{"formula": "C3H7NO2", "sg": "P-1, triclinic", "case": "P = 1 GPa", "expt.": "C3H7NO2 (P-1) at ambient pressure: volume = 9.91 Å³/atom (diffraction)", "xc": "rVV10", "remark": "doubtful: it relaxed to a cell whose proportions differ from the given one's by over 8%", "volume [Å³/atom]": 8}
{"formula": "Rh3Pb2S2", "sg": "R-3m, rhombohedral", "case": "(0001)-plane biaxial strain: -0.8%", "xc": "DFT-PBEsol", "mean density of states in a window of roughly ±0.2 eV centred on EF [states/eV per atom]": 0.508, "strain energy [meV atom⁻¹]": 1.599, "mean in-plane stress σ∥ (positive = tensile) [GPa]": -1.766}
{"formula": "BaAl2In2O7", "sg": "P6_3/m, hexagonal", "case": "P = 4.5 GPa", "xc": "DFT-HSE06", "elastic stiffness coefficient c33 [GPa]": 283.1, "elastic stiffness coefficient c44 [GPa]": 62.82, "Poisson's ratio νH in the Hill approximation": 0.319, "longitudinal sound velocity vl (polycrystalline) [km/s]": 6.722, "transverse elastic wave velocity in the polycrystal [km/s]": 3.470, "Debye temperature (elastic) [K]": 485.4}
{"formula": "C2H3AgClN", "sg": "P2_1/m, monoclinic", "case": "P = 1.5 GPa", "xc": "rev-vdW-DF2", "volume [Å³/atom]": 12}
{"formula": "Ag2HgGeSOTe2", "sg": "P1, triclinic", "case": "(001)-plane biaxial strain: +0.5%", "xc": "DFT-PBEsol", "strain energy [meV atom⁻¹]": 0.125, "mean in-plane stress σ∥ (positive = tensile) [GPa]": 0.206}
{"formula": "tetragonal perovskite strontium hafnium oxide", "case": "uniaxial [110] strain of +1.5%", "xc": "DFT-r2SCAN", "average electron effective mass [m_0]": 0.61}
{"formula": "BaHfSb2O8", "sg": "P-3m1, trigonal", "xc": "DFT-r2SCAN", "formation energy [eV/atom]": -2.3}
{"formula": "Ni6AgCu", "sg": "C2/m, monoclinic", "xc": "DFT-PBEsol", "volumetric mass density [g/cm^3]": 9.649, "⟨dNN⟩ [angstrom]": 2.449, "a [angstrom]": 7.943, "lattice parameter b [angstrom]": 3.548, "cell length c [angstrom]": 7.140, "angle between the a and c axes of the conventional cell [°]": 116.4}
{"formula": "ZrNbVN3", "sg": "Imm2", "case": "-1.6% biaxial strain in the (001) plane", "xc": "rSCAN", "mean density of states in a window of roughly ±0.2 eV centred on EF [states/eV per atom]": 0.400, "spin polarisation near the Fermi level [%]": 22.15, "maximum local spin moment [μ_B]": 1.752}
{"formula": "HgBrI", "sg": "Cmc2_1, orthorhombic", "case": "P = 4 GPa", "xc": "DFT (LDA)", "volume [Å³/atom]": 28}
{"formula": "Rh2AgGe", "sg": "Fm-3m", "xc": "SCAN+rVV10", "calculated VBM–CBM gap [eV]": 0.0}
{"formula": "MgGe2O5", "sg": "P-1, triclinic", "xc": "SCAN", "remark": "doubtful: it includes the strain energy of another functional's geometry", "formation energy [eV/atom]": -2.2}